Computed values

Calculations on trigonal Sr5Nb4O15 (P-3c1) with HSE06 yield a computed min. direct gap of 4.42 eV. Measurements on it find an optical gap of 4.04 eV (at an unstated temperature, from the onset of diffuse reflectance, on a powder).